Relaxed structures from a DFT study of interstitial Cr in SrTiO3 (Pm-3m)

They can include metastable forms and reference structures, such as a clean host or a free molecule. Learned potentials proposed many of the starting structures, and made any amorphous part.

A periodic cell (CrO36Sr12Ti12), relaxed in r2SCAN with forces of up to 0.17 eV/Å left:
61
Lattice="3.9067 7.8133 3.9067 3.9067 3.9067 -7.8133 -3.9067 7.8133 -3.9067" pbc="T T T"
Sr 3.855 7.773 -7.838
O -1.847 9.731 -7.807
O 1.819 9.784 -7.836
Sr -0.031 11.727 -7.844
O 2.004 13.659 -7.829
Sr 3.854 15.626 -7.834
O 3.895 9.7 -6.06
O 3.855 17.53 -5.987
O 3.894 5.841 -5.868
Ti 1.937 5.853 -5.874
O 1.978 7.812 -5.906
Ti 5.798 9.715 -5.906
Ti 1.96 9.799 -5.929
O 2.042 11.72 -5.863
O 5.709 11.723 -5.914
O 0.009 13.555 -5.925
Ti 1.936 13.668 -5.878
O 1.832 15.617 -5.872
O -1.934 7.82 -5.801
Ti -1.96 9.781 -5.85
O 0.022 9.803 -5.751
O 3.868 13.781 -5.812
Sr 0.016 3.937 -3.905
O 1.978 5.843 -3.915
Cr -1.963 7.814 -3.9
Sr 3.978 7.775 -3.934
Sr 0.602 7.851 -3.893
O -2.037 9.835 -3.932
O 2.141 9.768 -3.918
O 5.642 9.752 -3.912
Sr 0.02 11.709 -3.912
Sr 3.804 11.745 -3.909
Sr 7.175 11.667 -3.949
O 1.875 13.686 -3.903
O 5.807 13.678 -3.918
Sr 3.902 15.608 -3.901
O 0.018 9.705 -2.077
O 1.892 3.895 -2.001
Ti -1.984 5.838 -1.99
O -2 7.795 -2.002
Ti -1.958 9.756 -2
O 1.898 11.718 -1.986
O 3.891 13.681 -1.964
O -1.919 3.905 -1.931
Ti 1.968 5.82 -1.925
O 0.014 5.905 -1.896
O 2.073 7.798 -1.924
Ti 5.816 9.723 -1.912
Ti 1.981 9.803 -1.936
O -1.928 11.714 -1.941
O 5.807 11.709 -1.925
Ti 1.922 13.667 -1.936
O 3.888 9.825 -1.769
O -0.046 13.727 -1.85
O 2.064 5.819 -0.013
Sr -0.002 7.819 -0.034
Sr 3.876 7.795 0.007
O 1.812 9.795 -0.009
O 2.007 13.603 0.001
O 3.865 9.707 1.874
Ti 1.903 9.794 1.898

A periodic cell (CrO36Sr12Ti12, atomic moments summing to 1.7 μB), relaxed in r2SCAN with forces of up to 0.13 eV/Å left:
61
Lattice="3.9067 7.8133 3.9067 3.9067 3.9067 -7.8133 -3.9067 7.8133 -3.9067" pbc="T T T"
O 1.953 7.818 -9.749
Ti 1.953 9.728 -9.737
Ti 1.959 13.706 -9.736
Sr 0.002 7.799 -7.794
Sr 3.891 7.777 -7.816
O -1.918 9.765 -7.812
O 1.919 9.772 -7.823
Sr -0.001 11.736 -7.84
O 1.923 13.685 -7.822
Sr 3.891 15.659 -7.809
O 3.912 5.801 -5.951
O 3.905 9.761 -5.954
Ti 1.954 5.861 -5.863
O 2.029 7.812 -5.886
O 5.852 7.81 -5.855
Ti -1.953 9.806 -5.897
Ti 1.975 9.797 -5.9
O 1.974 11.72 -5.87
O 5.792 11.723 -5.91
Ti 1.954 13.675 -5.864
O 3.888 13.712 -5.905
O 1.934 15.628 -5.858
O 3.892 17.606 -5.902
O -0.004 5.921 -5.778
O 0.017 9.742 -5.827
O 0.021 13.637 -5.824
Sr 0.017 3.945 -3.912
O 2.062 5.865 -3.911
Cr -1.953 7.815 -3.913
Sr 0.594 7.836 -3.889
Sr 3.98 7.826 -3.89
O -1.927 9.766 -3.916
O 2.061 9.784 -3.907
O 5.753 9.752 -3.914
Sr 0.019 11.689 -3.919
Sr 3.832 11.709 -3.929
Sr 7.222 11.698 -3.931
O 1.985 13.663 -3.906
O 5.753 13.671 -3.91
O 1.956 3.904 -1.979
O 0.017 5.868 -1.98
O -1.921 7.812 -1.962
O 0.019 9.76 -1.976
O 1.963 11.725 -1.965
Ti 1.948 13.642 -1.992
O 1.923 15.63 -1.957
O -0.015 1.947 -1.934
Ti 1.99 5.833 -1.921
O 2.022 7.812 -1.909
Ti 5.839 9.738 -1.919
Ti 1.99 9.794 -1.919
O 3.91 9.775 -1.868
O 5.786 11.724 -1.936
O -0.017 13.682 -1.938
O 1.972 5.82 -0.01
Sr 0.022 7.824 -0.021
Sr 3.885 7.804 0.014
O 1.939 9.808 0.002
O 1.931 13.677 0.002
Ti 1.917 5.834 1.912
Ti 1.917 9.795 1.915

A periodic cell (CrO36Sr12Ti12, charge +1, atomic moments summing to 2.6 μB), relaxed in r2SCAN with forces of up to 0.14 eV/Å left:
61
Lattice="3.9067 7.8133 3.9067 3.9067 3.9067 -7.8133 -3.9067 7.8133 -3.9067" pbc="T T T"
O 1.918 11.711 -9.777
Ti 1.935 9.715 -9.735
Ti 1.947 13.705 -9.739
Sr -0.028 11.728 -7.856
Sr 3.867 7.759 -7.826
O -1.852 9.755 -7.817
O 1.826 9.763 -7.825
O 2.011 13.683 -7.824
Sr 3.879 15.652 -7.82
O 3.895 9.697 -6.036
O 3.875 17.549 -5.98
Ti 1.932 5.853 -5.875
O -1.942 7.811 -5.862
O 1.966 7.804 -5.889
Ti 5.798 9.732 -5.915
Ti -1.974 9.806 -5.914
Ti 1.954 9.798 -5.903
O 2.026 11.714 -5.876
O 5.726 11.721 -5.906
O 0.008 13.571 -5.93
Ti 1.934 13.668 -5.876
Ti 5.802 13.69 -5.913
O 1.853 15.625 -5.862
O 3.904 5.855 -5.846
O 0.007 9.784 -5.756
O 3.872 13.767 -5.809
Sr 7.208 11.675 -3.951
Sr 0.001 3.95 -3.917
O 1.952 5.838 -3.913
O -1.888 5.861 -3.909
Cr -1.971 7.806 -3.913
Sr 0.568 7.846 -3.889
Sr 3.96 7.8 -3.917
O -2.044 9.753 -3.924
O 2.112 9.768 -3.912
O 5.673 9.754 -3.917
Sr -0.008 11.684 -3.925
Sr 3.82 11.723 -3.921
O 1.869 13.659 -3.913
O 5.834 13.685 -3.919
Sr 3.895 15.605 -3.887
O 0.004 9.695 -2.071
O -1.916 3.906 -1.958
O 1.892 3.893 -1.97
O -1.912 11.713 -1.959
O 1.884 11.718 -1.97
Ti 1.918 13.63 -2.007
O 3.883 13.667 -1.986
Ti 1.972 5.831 -1.926
O 0.006 5.901 -1.891
O 2.057 7.801 -1.932
Ti 5.818 9.725 -1.935
Ti 1.977 9.788 -1.925
O 5.823 11.718 -1.94
O -0.031 13.737 -1.855
O 3.89 9.827 -1.792
O 2.059 5.827 -0.012
Sr -0.002 7.816 -0.037
Sr 3.874 7.798 0.009
O 1.82 9.789 -0.008
O 3.877 9.711 1.873

A periodic cell (CrO36Sr12Ti12, charge +4, atomic moments summing to 1.8 μB), relaxed in r2SCAN with forces of up to 0.37 eV/Å left:
61
Lattice="3.9067 7.8133 3.9067 3.9067 3.9067 -7.8133 -3.9067 7.8133 -3.9067" pbc="T T T"
O -0.03 9.767 -9.717
O 1.99 7.806 -9.616
Ti 2.145 13.751 -9.515
O 2.025 9.984 -7.873
Sr 0.024 11.728 -7.915
Sr 3.849 7.926 -7.838
O 1.795 13.517 -7.777
Sr 3.957 15.61 -7.695
O 4.058 5.673 -6.417
O 0.011 9.662 -6.059
Ti -1.839 9.913 -6.063
O 2.048 7.796 -5.989
O 3.929 13.652 -5.964
Ti 1.874 5.836 -5.917
Ti 1.955 9.774 -5.866
O 3.883 9.784 -5.874
O 1.986 15.576 -5.935
O 1.915 3.863 -5.754
Ti 5.814 13.636 -5.825
O 0.002 5.944 -5.72
O 5.783 7.767 -5.734
O 1.944 11.724 -5.712
O 0.017 13.69 -5.728
Ti 1.928 13.662 -5.749
O -2.085 7.882 -5.259
O 2.173 5.96 -3.962
Sr 0.181 7.78 -3.907
Sr 3.889 7.851 -3.887
Cr -2.687 8.959 -3.879
O 1.873 9.698 -3.894
O 5.705 9.674 -3.893
O -1.482 10.114 -3.906
Sr 7.255 11.255 -3.908
Sr 3.826 11.669 -3.896
Sr 0.145 11.849 -3.864
O 5.655 13.505 -3.897
Sr 3.959 15.592 -3.947
O 2.026 13.839 -3.82
O -1.898 7.938 -2.387
O 1.994 3.912 -2.216
O 0.032 5.864 -2.067
Ti -1.934 5.834 -1.965
Ti 1.986 5.891 -2.023
O 3.889 9.718 -1.979
O 2.007 11.73 -2.011
O -0.023 13.62 -1.954
O 1.949 7.81 -1.861
Ti 5.794 9.656 -1.935
Ti 2.011 9.754 -1.906
Ti 1.919 13.628 -1.843
O 0.065 9.799 -1.646
O 0.181 1.928 -1.445
O 1.904 5.711 -0.02
Sr 3.839 7.748 0.046
O 5.689 9.518 0.016
Sr 3.889 11.751 -0.027
O 1.868 13.447 0.036
Sr 0.056 7.777 0.053
O 2.184 9.825 0.09
Ti 1.872 5.779 1.858
O 1.966 7.763 1.888

A periodic cell (CrO36Sr12Ti12, charge +3, atomic moments summing to 2.7 μB), relaxed in r2SCAN with forces of up to 0.44 eV/Å left:
61
Lattice="3.9067 7.8133 3.9067 3.9067 3.9067 -7.8133 -3.9067 7.8133 -3.9067" pbc="T T T"
O 2.004 7.804 -9.612
Ti 2.107 13.768 -9.575
O 1.933 15.609 -9.618
O 2.05 9.994 -7.886
Sr 0.026 11.734 -7.899
O 1.822 13.524 -7.795
Sr 3.947 15.594 -7.724
O 4.038 5.766 -6.293
O 0.043 9.731 -6.104
O 2.013 7.811 -6.002
Ti -1.81 9.893 -6.003
O 3.935 13.673 -5.952
Ti 1.925 5.835 -5.909
Ti 1.966 9.77 -5.874
O 3.888 9.765 -5.882
O 1.967 15.578 -5.929
Ti 5.844 13.643 -5.819
Ti 1.938 13.653 -5.77
O 3.872 17.551 -5.799
O 1.933 3.86 -5.738
O 0.015 5.904 -5.713
O 1.973 11.73 -5.713
O 0.021 13.668 -5.736
O -1.978 7.877 -5.392
O 2.174 5.971 -3.955
Sr 0.158 7.805 -3.907
Sr 3.902 7.85 -3.89
Cr -2.781 8.861 -3.886
O 1.885 9.693 -3.905
O 5.687 9.684 -3.877
O -1.503 10.082 -3.913
Sr 7.233 11.236 -3.886
Sr 3.823 11.681 -3.878
Sr 0.122 11.824 -3.861
O 5.663 13.498 -3.886
Sr 3.953 15.584 -3.927
O 2.03 13.821 -3.83
O -1.957 7.899 -2.374
O 1.959 3.912 -2.193
O 0.03 5.88 -2.086
Ti -1.935 5.849 -1.967
Ti 1.982 5.888 -2.02
O 3.884 9.725 -1.963
O 1.986 11.72 -2.012
O -0.025 13.652 -1.962
O 1.967 7.805 -1.861
Ti 5.785 9.651 -1.894
Ti 1.992 9.772 -1.913
Ti 1.939 13.687 -1.849
O 0.059 9.762 -1.677
O 0.138 1.877 -1.472
Sr -0.026 3.994 -0.026
O 1.9 5.72 -0.018
Sr 0.052 7.8 0.044
Sr 3.852 7.753 0.048
O 5.689 9.537 0.037
Sr 3.893 11.754 -0.029
O 1.851 13.45 0.025
O 2.168 9.825 0.093
Ti 1.881 5.789 1.859
O 1.95 7.764 1.89

A periodic cell (CrO78Sr26Ti26, charge +3, atomic moments summing to 2.7 μB), relaxed in r2SCAN:
131
Lattice="11.72 3.9067 0 0 11.72 -3.9067 3.9067 0 11.72" pbc="T T T"
O 1.95 11.702 -2.076
Ti 1.96 9.748 -1.977
O 3.913 9.757 -1.987
Ti 9.78 9.769 -1.988
O 9.791 11.727 -2.002
O 7.797 13.639 -1.989
Ti 5.882 9.741 -1.876
Ti 9.763 13.687 -1.944
O 11.717 13.713 -1.926
O 1.922 7.807 -1.838
O 7.813 9.788 -1.819
O 5.841 11.702 -1.756
O 2.013 2.043 -0.001
Sr 3.839 3.831 -0.044
Sr 7.827 3.855 -0.033
O 1.806 5.757 -0.017
O 9.517 5.832 0.046
O 6.066 6.047 -0.004
Sr 3.854 7.839 -0.032
Sr 11.706 7.794 0.004
Sr 7.871 7.867 0.022
O 2 9.836 0
O 9.899 9.842 -0.014
Sr 3.869 11.691 0.012
Sr 7.843 11.735 0.009
Sr 11.734 11.775 -0.021
O 9.725 13.653 -0.003
O 5.817 9.518 0.064
O 5.868 3.885 1.728
O 3.886 5.873 1.697
Ti 5.745 5.726 1.76
O 11.679 5.826 1.816
O 5.846 11.691 1.779
Ti 1.936 1.926 1.938
O 1.944 7.811 1.895
O 9.796 7.854 1.918
Ti 1.951 9.767 1.947
O 7.862 9.794 1.917
Ti 9.855 9.875 1.863
O 9.802 11.768 1.947
O 11.718 13.719 1.909
O 3.885 1.937 2.03
Ti 5.844 1.894 1.965
O 1.936 3.898 2.026
O 9.687 3.939 2.017
Ti 1.938 5.85 1.953
Ti 9.782 5.879 1.988
O 3.928 9.732 2.029
Ti 5.873 9.767 2.012
O 11.758 9.789 2.005
O 7.797 13.646 2.014
Ti 9.774 13.72 1.959
O 13.687 15.622 2.02
O 7.694 5.925 2.423
O 5.889 7.729 2.419
O 1.825 1.874 3.906
O 5.885 2.113 3.921
Sr 3.785 3.759 3.917
Sr 7.817 3.789 3.902
Sr 11.721 3.898 3.897
O 5.442 5.478 3.918
O 2.076 5.889 3.915
O 9.982 5.985 3.915
Cr 6.688 6.732 3.915
Sr 3.772 7.838 3.914
Sr 11.804 7.848 3.916
Sr 8.377 8.338 3.917
O 9.909 9.911 3.912
O 5.972 10.01 3.911
Sr 3.874 11.697 3.93
Sr 7.866 11.799 3.922
Sr 11.72 11.755 3.916
O 13.619 13.632 3.916
O 9.812 13.743 3.913
O 7.695 5.912 5.395
O 5.895 7.726 5.413
O 3.89 1.936 5.797
O 9.696 3.94 5.786
Ti 9.79 5.888 5.814
O 13.664 7.8 5.819
O 3.93 9.719 5.805
Ti 5.875 9.787 5.829
O 11.755 9.775 5.84
O 9.808 11.756 5.837
Ti 5.846 1.889 5.865
Ti 13.663 5.831 5.896
O 9.787 7.852 5.935
O 7.863 9.797 5.904
Ti 13.669 9.762 5.887
O 13.668 11.713 5.918
Ti 9.77 13.699 5.893
O 11.72 13.699 5.925
Ti 13.677 13.671 5.867
O 11.684 5.834 6.016
Ti 9.857 9.881 5.976
O 5.836 11.688 6.029
O 5.864 3.87 6.124
Ti 5.748 5.717 6.06
O 3.891 5.866 6.133
O 5.769 1.757 7.831
Sr 11.729 3.885 7.817
O 9.514 5.793 7.777
O 13.753 5.895 7.83
O 6.088 6.038 7.819
Sr 11.731 7.815 7.825
Sr 7.86 7.874 7.801
O 5.843 9.55 7.775
O 13.538 9.706 7.838
Sr 7.804 11.718 7.827
O 9.697 13.541 7.835
O 13.717 13.726 7.82
Sr 15.609 15.612 7.812
Sr 3.843 3.816 7.884
Sr 7.818 3.842 7.859
Sr 3.872 7.845 7.859
O 9.864 9.898 7.859
Sr 11.757 11.754 7.853
O 5.865 3.895 9.632
O 3.916 5.834 9.608
O 11.686 5.825 9.588
O 9.77 7.812 9.631
O 7.802 1.931 9.713
Ti 9.735 5.875 9.693
Ti 5.833 1.928 9.769
O 13.693 3.904 9.754
Ti 13.623 5.849 9.796
Ti 5.853 5.853 9.825
O 13.647 7.808 9.84
O 3.876 1.958 9.893
O 9.74 3.916 9.88
O 7.817 5.859 9.953

A periodic cell (CrO36Sr12Ti12, charge +3, net moment 3 μB), relaxed in HSE06 with forces of up to 0.17 eV/Å left:
61
Lattice="3.9067 7.8133 3.9067 3.9067 3.9067 -7.8133 -3.9067 7.8133 -3.9067" pbc="T T T"
Sr 0.046 11.653 -11.655
Ti 1.94 9.764 -9.745
O 1.997 15.651 -9.684
O -0.011 9.729 -9.613
O 1.949 7.724 -9.319
O 1.776 13.605 -7.879
Cr 2.756 6.773 -7.79
O 2.052 9.974 -7.787
Sr 0.03 11.669 -7.757
Sr 3.892 15.611 -7.82
O 3.74 5.94 -6.298
O 1.952 7.758 -6.27
O 3.862 13.664 -6.076
O -0.01 9.71 -5.957
Ti 2.022 9.701 -5.977
Ti 1.927 13.609 -5.893
O 1.954 15.623 -5.908
O 3.933 9.737 -5.838
Ti -1.854 9.795 -5.774
O 1.944 11.719 -5.779
O 0.05 13.685 -5.846
Ti 1.823 5.668 -5.682
O -1.985 7.774 -5.698
Ti 5.969 9.807 -5.698
O 1.956 3.869 -5.6
O -0.041 5.838 -5.592
O 2.111 6.027 -3.909
Sr -0.018 7.816 -3.866
Sr 3.976 7.812 -3.945
O 1.899 9.624 -3.93
O -1.765 9.89 -3.898
O 5.918 9.869 -3.866
Sr 3.812 11.602 -3.938
Sr 0.124 11.726 -3.913
O 5.407 13.35 -3.851
O 2.015 13.71 -3.861
Sr 3.759 15.6 -3.885
Sr -0.013 3.861 -3.76
O -1.992 7.8 -2.056
O 1.997 3.893 -2.034
Ti 2.044 5.997 -1.967
Ti -1.86 9.765 -1.952
Ti 2.027 9.791 -2.049
O 3.899 9.757 -2.042
O 1.926 11.676 -2.042
O 0.068 5.855 -1.944
O 1.968 7.834 -1.883
O 0.034 13.667 -1.877
Ti 1.96 13.676 -1.926
O -0.024 9.719 -1.841
Ti 5.856 9.675 -1.824
O -0.162 2.032 -1.475
Sr -0.005 7.811 -0.06
Sr 0.668 4.324 0.01
O 2.162 5.91 -0.02
Sr 3.926 7.746 0.019
O 2.09 9.864 0.031
O 5.664 9.624 0.069
O 1.889 13.435 0.133
Ti 1.823 9.641 1.795
O 1.957 7.793 1.851

A periodic cell (CrO36Sr12Ti12, charge +1, net moment 3 μB), relaxed in HSE06 with forces of up to 0.14 eV/Å left:
61
Lattice="3.9067 7.8133 3.9067 3.9067 3.9067 -7.8133 -3.9067 7.8133 -3.9067" pbc="T T T"
O 1.921 11.71 -9.774
Ti 1.934 9.714 -9.731
Ti 1.947 13.705 -9.736
Sr -0.027 11.731 -7.864
Sr 3.867 7.75 -7.825
O -1.87 9.756 -7.811
O 1.843 9.763 -7.833
O 2.001 13.68 -7.828
Sr 3.877 15.661 -7.818
O 3.898 9.702 -6.023
O 3.868 17.546 -5.961
Ti 1.932 5.853 -5.874
O -1.946 7.812 -5.865
O 1.959 7.803 -5.886
Ti 5.797 9.728 -5.921
Ti -1.977 9.809 -5.919
Ti 1.953 9.803 -5.91
O 2.023 11.712 -5.878
O 5.736 11.72 -5.903
O 0.007 13.58 -5.923
Ti 1.933 13.667 -5.875
Ti 5.8 13.693 -5.915
O 1.856 15.625 -5.858
O 3.901 5.86 -5.841
O 0.013 9.788 -5.778
O 3.871 13.757 -5.815
Sr 7.187 11.669 -3.954
Sr 0.001 3.96 -3.919
O 1.945 5.847 -3.913
O -1.898 5.86 -3.909
Cr -1.968 7.809 -3.912
Sr 3.97 7.803 -3.915
Sr 0.592 7.854 -3.886
O -2.034 9.757 -3.927
O 2.1 9.766 -3.914
O 5.687 9.755 -3.915
Sr -0.009 11.673 -3.927
Sr 3.812 11.719 -3.922
O 1.878 13.659 -3.906
O 5.841 13.676 -3.918
Sr 3.895 15.603 -3.878
O 0.008 9.708 -2.057
O -1.931 3.912 -1.958
O 1.904 3.888 -1.972
O -1.924 11.706 -1.962
O 1.897 11.725 -1.967
Ti 1.92 13.63 -2.008
O 3.888 13.662 -1.989
Ti 1.972 5.83 -1.922
O 0.01 5.89 -1.892
O 2.047 7.803 -1.935
Ti 5.818 9.719 -1.931
Ti 1.977 9.792 -1.917
O 5.831 11.717 -1.943
O -0.032 13.723 -1.868
O 3.888 9.821 -1.807
O 2.049 5.824 -0.015
Sr -0.003 7.816 -0.043
Sr 3.873 7.799 0.017
O 1.83 9.792 -0.007
O 3.873 9.724 1.872

A periodic cell (CrO36Sr12Ti12), relaxed in HSE06:
61
Lattice="3.9067 7.8133 3.9067 3.9067 3.9067 -7.8133 -3.9067 7.8133 -3.9067" pbc="T T T"
O 1.964 15.622 -9.753
O 1.918 11.704 -9.738
Sr 3.848 7.775 -7.846
O -1.871 9.744 -7.825
O 1.844 9.769 -7.822
Sr -0.043 11.725 -7.834
O 1.978 13.672 -7.813
Sr 3.851 15.631 -7.839
O 3.895 9.71 -6.033
O 3.859 17.544 -5.966
O 3.893 5.841 -5.873
Ti 1.936 5.853 -5.872
O 1.973 7.803 -5.906
Ti 5.794 9.698 -5.903
Ti 1.958 9.797 -5.945
O 2.021 11.709 -5.867
O 5.734 11.722 -5.933
O 0.009 13.578 -5.899
Ti 1.936 13.666 -5.88
O 1.852 15.625 -5.869
Ti -1.962 9.748 -5.84
O 0.019 9.789 -5.779
O 3.869 13.758 -5.834
Sr 7.182 11.664 -3.957
Sr 0.021 3.937 -3.899
O 1.98 5.849 -3.918
Cr -1.972 7.825 -3.899
Sr 3.968 7.782 -3.924
Sr 0.6 7.851 -3.882
O 5.668 9.748 -3.921
O -2.011 9.817 -3.928
O 2.114 9.771 -3.908
Sr 0.024 11.704 -3.906
Sr 3.812 11.736 -3.917
O 1.901 13.665 -3.914
O 5.81 13.677 -3.916
Sr 3.911 15.608 -3.908
O 1.907 3.899 -2.001
Ti -1.982 5.875 -1.996
Ti -1.965 9.724 -1.998
O 0.015 9.72 -2.042
O 1.912 11.717 -1.98
O 3.895 13.677 -1.959
O 1.948 15.626 -1.978
O -1.935 3.904 -1.944
Ti 1.968 5.811 -1.92
O 0.013 5.892 -1.913
O 2.049 7.798 -1.901
Ti 5.819 9.722 -1.894
Ti 1.984 9.817 -1.936
O 5.811 11.719 -1.93
O -0.042 13.707 -1.886
Ti 1.927 13.698 -1.945
O 3.888 9.814 -1.797
O 2.031 5.794 -0.017
Sr 0.011 7.827 -0.039
Sr 3.866 7.79 0.019
O 1.844 9.813 -0.005
O 1.995 13.639 -0.009
O 3.866 9.724 1.897
Ti 1.903 9.806 1.896

A periodic cell (CrO36Sr12Ti12, net moment 2 μB), relaxed in HSE06 with forces of up to 0.15 eV/Å left:
61
Lattice="3.9067 7.8133 3.9067 3.9067 3.9067 -7.8133 -3.9067 7.8133 -3.9067" pbc="T T T"
Ti 1.943 9.745 -9.757
O 1.927 11.764 -9.77
Ti 1.949 13.701 -9.74
O -1.858 9.748 -7.862
Sr -0.033 11.735 -7.855
Sr 3.861 7.761 -7.827
O 1.834 9.772 -7.786
O 1.992 13.684 -7.816
Sr 3.886 15.659 -7.82
O 3.889 9.706 -6.01
O 3.862 17.565 -5.985
Ti 1.937 5.855 -5.874
O 1.959 7.799 -5.884
Ti 5.789 9.735 -5.912
Ti -1.978 9.776 -5.892
Ti 1.938 9.791 -5.941
O 2 11.72 -5.86
O 5.741 11.708 -5.901
O 0.01 13.607 -5.91
Ti 1.94 13.663 -5.879
O 1.873 15.617 -5.876
O 3.892 5.864 -5.835
O 0.015 9.767 -5.757
O 3.868 13.733 -5.817
Sr 7.188 11.659 -3.957
Sr 0.006 3.952 -3.917
O 1.952 5.854 -3.918
Cr -1.969 7.815 -3.917
Sr 3.97 7.818 -3.903
Sr 0.596 7.853 -3.879
O -2.042 9.775 -3.873
O 2.091 9.767 -3.895
O 5.689 9.757 -3.935
Sr -0.006 11.675 -3.919
Sr 3.809 11.702 -3.935
O 1.89 13.653 -3.913
O 5.841 13.668 -3.915
Sr 3.9 15.596 -3.896
O 1.913 3.94 -1.966
O 0.005 9.73 -2.039
O 1.91 11.714 -1.968
O 5.828 11.724 -1.951
Ti 1.924 13.633 -2.012
O 3.897 13.658 -1.997
O 1.949 15.574 -1.969
Ti 1.966 5.792 -1.932
O 0.015 5.906 -1.914
O 2.041 7.82 -1.929
Ti 5.839 9.727 -1.891
Ti 1.991 9.779 -1.925
O -1.942 11.72 -1.948
O -0.04 13.698 -1.888
O 3.891 9.821 -1.818
O 2.008 13.672 -0.057
O 2.024 5.841 -0.006
Sr 0.012 7.818 -0.036
Sr 3.869 7.789 0.011
O 1.842 9.772 -0.012
O 3.862 9.713 1.889
Ti 1.91 9.816 1.908
O 1.965 11.675 1.94

A periodic cell (CrO36Sr12Ti12, net moment 2 μB), relaxed in HSE06 with forces of up to 0.16 eV/Å left:
61
Lattice="3.9067 7.8133 3.9067 3.9067 3.9067 -7.8133 -3.9067 7.8133 -3.9067" pbc="T T T"
Ti 1.96 9.754 -9.755
Ti 1.962 13.71 -9.73
Sr 0.007 7.799 -7.79
Sr 3.884 7.773 -7.812
O 1.926 9.778 -7.782
Sr -0.007 11.736 -7.843
O 1.924 13.686 -7.816
Sr 3.891 15.673 -7.814
O 3.903 5.82 -5.912
Ti 1.953 5.861 -5.864
O 2.015 7.808 -5.876
O 5.837 7.816 -5.854
Ti -1.961 9.781 -5.879
Ti 1.963 9.8 -5.934
O 3.909 9.756 -5.931
O 1.971 11.731 -5.857
O 5.795 11.709 -5.904
Ti 1.953 13.674 -5.864
O 3.888 13.694 -5.902
O 1.939 15.618 -5.871
O 5.845 15.589 -5.858
O 3.879 17.611 -5.91
O 0.007 5.901 -5.817
O 0.029 9.738 -5.82
O 0.022 13.655 -5.827
Sr 0.022 3.949 -3.916
O 2.038 5.871 -3.909
Cr -1.953 7.815 -3.912
Sr 0.613 7.841 -3.886
Sr 3.994 7.841 -3.885
O -1.935 9.778 -3.865
O 2.045 9.782 -3.889
O 5.769 9.753 -3.934
Sr 0.016 11.675 -3.914
Sr 3.821 11.694 -3.934
Sr 7.201 11.693 -3.933
O 1.984 13.661 -3.912
O 5.777 13.665 -3.912
O 1.981 17.571 -3.945
O 1.971 3.947 -1.964
O 0.031 5.874 -1.982
O -1.914 7.862 -1.952
O 0.026 9.787 -1.951
O 1.979 11.72 -1.966
Ti 1.944 13.639 -1.998
O -0.022 13.656 -1.962
O 1.918 15.58 -1.965
Ti 1.981 5.798 -1.925
O 2.021 7.827 -1.917
Ti 5.849 9.735 -1.886
Ti 1.995 9.787 -1.914
O 3.906 9.78 -1.892
O 5.801 11.727 -1.944
O 1.961 5.84 -0.001
Sr 0.026 7.826 -0.026
Sr 3.881 7.803 0.019
O 1.95 9.788 -0.006
O 1.941 13.667 -0.05
Ti 1.911 5.841 1.908
Ti 1.925 9.829 1.918
O 3.879 9.754 1.976

A periodic cell (CrO36Sr12Ti12, charge +3, net moment 3 μB), relaxed in DD-RSH-CAM with forces of up to 0.16 eV/Å left:
61
Lattice="3.9067 7.8133 3.9067 3.9067 3.9067 -7.8133 -3.9067 7.8133 -3.9067" pbc="T T T"
Sr 0.055 11.67 -11.658
Ti 1.933 9.758 -9.735
O 2.007 15.646 -9.682
O -0.021 9.74 -9.62
O 1.915 7.733 -9.332
O 1.782 13.609 -7.875
Cr 2.721 6.821 -7.788
O 2.038 9.977 -7.794
Sr 0.04 11.673 -7.753
Sr 3.902 15.617 -7.811
O 3.69 5.957 -6.304
O 1.921 7.779 -6.262
O 3.855 13.657 -6.073
Ti 2.044 9.701 -5.981
O -0.01 9.719 -5.948
O 3.936 9.726 -5.851
Ti 1.933 13.613 -5.908
O 0.043 13.685 -5.858
O 1.953 15.622 -5.902
Ti -1.822 9.786 -5.782
O 1.948 11.719 -5.785
Ti 1.82 5.656 -5.684
O -1.987 7.78 -5.701
Ti 5.985 9.804 -5.702
O 1.945 3.864 -5.606
O -0.047 5.836 -5.592
O 2.093 6.016 -3.912
Sr -0.01 7.81 -3.868
Sr 3.982 7.808 -3.949
O 1.911 9.637 -3.929
O -1.78 9.889 -3.89
O 5.913 9.862 -3.872
Sr 3.813 11.61 -3.941
Sr 0.157 11.732 -3.92
O 2.007 13.707 -3.856
Sr 3.737 15.594 -3.887
O 5.386 13.381 -3.843
Sr -0.017 3.859 -3.75
O -1.993 7.804 -2.05
O 1.998 3.883 -2.035
Ti 2.046 5.994 -1.974
Ti -1.823 9.761 -1.954
Ti 2.047 9.783 -2.042
O 3.903 9.756 -2.035
O 1.925 11.674 -2.028
O 0.065 5.853 -1.933
O 1.975 7.829 -1.89
O 0.033 13.672 -1.868
Ti 1.969 13.666 -1.92
O -0.012 9.713 -1.843
Ti 5.859 9.684 -1.836
O -0.214 2.05 -1.462
Sr 0 7.791 -0.059
Sr 0.718 4.281 0.006
O 2.169 5.91 -0.024
Sr 3.943 7.734 0.014
O 2.084 9.847 0.038
O 5.678 9.627 0.069
O 1.893 13.45 0.133
Ti 1.821 9.623 1.797
O 1.949 7.784 1.861
